{"formula": "Zr3Mo3GaSn", "sg": "No. 146", "case": "at p = 3 GPa", "xc": "RPBE", "density of states within about 0.2 eV of the Fermi level [states/eV per atom]": 1.095}
{"formula": "Sn2Ge3Pb3", "sg": "No. 6", "xc": "DFT-PBE", "formation energy [eV per atom]": 0.19}
{"formula": "Hf2Ta3C5", "sg": "No. 166", "xc": "DFT-r2SCAN", "density of states within about 0.2 eV of the Fermi level [states/eV per atom]": 0.255}
{"formula": "GaScN2", "sg": "P4/mmm", "xc": "DFT-PBE", "density [g/cm³]": 5.497, "mean distance to the nearest neighbour [Å]": 2.203, "lattice constant a [Å]": 3.116, "lattice constant c [Å]": 4.440, "mean distance from the Sc site to its 6 nearest neighbours [Å]": 2.209}
{"formula": "elemental iron", "sg": "No. 225", "xc": "DFT-PBEsol", "remark": "doubtful", "elastic constant C44 [GPa]": 278.6, "Poisson's ratio (Hill average)": 0.242, "longitudinal speed of sound in a polycrystal [km/s]": 7.838, "transverse speed of sound in a polycrystal [km/s]": 4.572, "elastic Debye temperature [K]": 704.3, "measured": "Fe (Im-3m): longitudinal speed of sound = 6.064 km/s (298 K); Fe (phase not stated): transverse speed of sound = 3240 m/s (polycrystal, 293 K, isotropic, unbounded solid), Debye temperature = 470 K (low-temperature limit, approximate); Fe (α): Poisson's ratio = 0.29 (298 K, isotropic solid)"}
{"formula": "RuNiGe2", "sg": "No. 4", "case": "+0.5% (010) biaxial strain", "xc": "DFT-r2SCAN", "density of states at the Fermi level [states/eV per atom]": 0.135}
{"formula": "rock salt thallous chloride", "case": "in the KCl lattice", "xc": "WC", "remark": "without LO-TO splitting", "highest zone-center phonon frequency [cm⁻¹]": 102, "measured": "unstrained TlCl (Pm-3m): zone-centre TO phonon = 63.71 cm⁻¹"}
{"formula": "GeSiN2O", "sg": "No. 9", "case": "+3% (001) biaxial strain", "xc": "PET-OMAD-S (machine-learned potential)", "volume [Å³ per atom]": 13.5}
{"formula": "hexagonal lanthanum oxysulphide", "sg": "No. 164", "case": "+1.2% (11-20) biaxial strain", "xc": "DFT-PBEsol", "theoretical smallest direct gap [eV]": 3.043}
{"formula": "WIrO4", "sg": "No. 47", "xc": "DFT-r2SCAN", "remark": "doubtful: it includes the strain energy of another functional's geometry", "formation energy [eV per atom]": -1.44}
{"formula": "In2GeGa2Te5", "sg": "No. 160", "case": "-1.5% (0001) biaxial strain", "xc": "DFT-PBEsol", "volume [Å³ per atom]": 26.3}
{"formula": "AsTaTe4", "sg": "No. 65", "xc": "DFT-PBE", "volume [Å³ per atom]": 31.2}
{"formula": "K3IBr2", "sg": "No. 164", "xc": "DFT-PBE", "lowest optical phonon at the zone centre (negative if imaginary) [cm⁻¹]": 43.60}
{"formula": "ScTaO4", "sg": "P-4m2", "xc": "DFT-r2SCAN", "remark": "doubtful", "mean electron effective mass [electron masses]": 0.72}
{"formula": "Ta3FeB8", "sg": "No. 191", "xc": "DFT-PBE", "net magnetic moment [μB per atom]": 0.00}
{"formula": "BaSrTi2O6", "sg": "Fm-3m", "case": "+0.5% biaxial strain in the (110) plane", "xc": "DFT-PBE", "energy relative to the unstrained cell [meV/atom]": 0.584, "mean in-plane stress, positive in tension [GPa]": 1.722}